Calculated properties

Within DFT (PBEsol), CuGaCl4 in Cmmm, no. 65 (at 2 GPa) is found to have a V/N of 19.3 Å^3/atom. Experimentally, CuGaCl4 (P-42c) at ambient pressure has a volume of 24.90 Å³/atom (288 K, diffraction).
vanadium(IV) oxide in Fm-3m, no. 225 was studied in DFT (PBE), where its V/N equals 9.0 Å^3/atom. Experimentally, VO2 (P21/c) has a volume of 9.84 Å³/atom (diffraction).
GePbCSn in P3m1, no. 156 was studied in SevenNet-l3i5 (machine-learned potential), where its V/N equals 22.8 Å^3/atom.
HfTiN2 in P4/mmm, no. 123 was studied in DFT (PBEsol), where its V/N equals 10.4 Å^3/atom.
Within PBE+D3(BJ), Sb4SeTe5 in P1 (remark: doubtful: it relaxed to a cell whose proportions differ from the given one's by over 8%) is found to have a V/N of 30.6 Å^3/atom.
WZ indium monoarsenide (at 3 GPa) was studied in GFN1-xTB (tight binding), where its V/N equals 26.7 Å^3/atom. Measurements on InAs (F-43m) at ambient pressure find a volume of 27.79 Å³/atom (diffraction).
zinc-blende indium monoantimonide in F-43m, no. 216 was studied in DFT (r2SCAN), where its V/N equals 35.2 Å^3/atom. In experiments on it, the volume is 33.85 Å³/atom (diffraction).
Within PET-OMAD-S (machine-learned potential), AlCu in P4/mmm, no. 123 (-1% (110) biaxial strain) (remark: doubtful: it relaxed to a cell whose proportions differ from the given one's by over 8%) is found to have a V/N of 12.8 Å^3/atom. Measurements on unstrained AlCu (C2/m) find a volume of 14.03 Å³/atom (diffraction).
Within DFT (PBEsol), GeBiSbTe4 in I-4m2 is found to have a V/N of 31.3 Å^3/atom.
Within PET-MAD-S 1.6 (machine-learned potential), HfSiC2 in P6_3mc, no. 186 is found to have a V/N of 13.1 Å^3/atom.
CsCaVF7 in Cmcm, no. 63 was studied in PBE+U, where its V/N equals 16.2 Å^3/atom.
Within TPSS, rock-salt ytterbium(II) selenide is found to have a V/N of 25.5 Å^3/atom. Experimentally, YbSe (Fm-3m) has a volume of 22.67 Å³/atom (diffraction).
Within DFT (PBE), InGaP2 in P3m1, no. 156 (at 6 GPa) is found to have a V/N of 21.9 Å^3/atom.
In3GaAs4 in R3m, no. 160 was studied in MACE-MPA-0 (machine-learned potential), where its V/N equals 28.3 Å^3/atom.
Y2FeAlO6 in Fm-3m, no. 225 (at 10 GPa) was studied in DFT (PBE), where its V/N equals 9.9 Å^3/atom.
Ag3Cu3Sn2 in P-6m2, no. 187 (+1.2% axial strain in the [1-100] direction) was studied in MACE-MPA-0 (machine-learned potential), where its V/N equals 17.1 Å^3/atom.